{"formula": "Mg₃Mn₂HgS₆", "sg": "P3m1", "xc": "DFT-r2SCAN", "remark": "not the ground state", "mean electron mass [m_e]": 0.33}
{"formula": "ZrTiAu8", "sg": "P4/m", "xc": "r2SCAN+rVV10", "remark": "doubtful: it includes the strain energy of another functional's geometry", "energy of mixing from TiAu4 and ZrAu4 in the I4/m structure [meV/atom]": 0.782}
{"formula": "Ge3Si5", "sg": "I-42m", "xc": "DFT-r2SCAN", "energy of formation [eV/atom]": 0.01}
{"formula": "Fr₂K₂OBrCl", "sg": "I4mm", "xc": "DFT (LDA)", "mean electron mass [m_e]": 0.30}
{"formula": "NaH₂N", "sg": "P-42₁m", "xc": "DFT (LDA)", "remark": "without LO-TO splitting", "top optical phonon [cm-1]": 3221, "expt.": "NaH2N (Fddd): highest zone-centre phonon 3258 cm⁻¹ (powder, 295 K, Raman spectroscopy)"}
{"formula": "CsNaZrF₆", "sg": "P312", "xc": "PET-MAD-S 1.6 (machine-learned potential)", "remark": "without LO-TO splitting", "top optical phonon [cm-1]": 562}
{"formula": "Mg2Zn2S3Se", "sg": "P3m1", "case": "on the lattice of Cd2Zn2S3Se", "xc": "DFT-r2SCAN", "mean distance to the nearest neighbour [Å]": 2.435, "mean distance from the Mg site to its 4 nearest neighbours [Å]": 2.522}
{"formula": "BaRhPO₆", "sg": "P312", "xc": "DFT (LDA)", "remark": "doubtful", "energy of formation [eV/atom]": -2.05}
{"formula": "chalcopyrite zinc tin diphosphide", "sg": "I-42d", "case": "+3% strain applied along the [110] axis", "xc": "HISS+SOC", "calculated smallest direct gap [eV]": 1.886, "expt.": "unstrained ZnSnP2 (chalcopyrite, I-42d): band gap 1.45 eV"}
{"formula": "TiGe₃C₄", "sg": "P3m1", "xc": "DFT-r2SCAN", "remark": "doubtful", "mean lattice thermal conductivity at 300 K [W/(m K)]": 118.8, "lattice thermal conductivity along the c axis at 300 K [W/(m K)]": 72.36}
{"formula": "V₄InSiC₂", "sg": "P-6m2", "xc": "DFT-r2SCAN", "density [g/cm³]": 6.298, "mean distance to the nearest neighbour [Å]": 2.197, "lattice constant a [Å]": 2.983, "lattice constant c [Å]": 12.68, "mean distance from the Si site to its 12 nearest neighbours [Å]": 2.758}
{"formula": "Na₅HBr₃F", "sg": "Cm", "xc": "DFT-PBEsol", "lowest optical phonon at the zone centre (negative if imaginary) [cm⁻¹]": 39.42, "mean electronic relative permittivity": 2.817, "long-wavelength refractive index (mean over directions)": 1.678}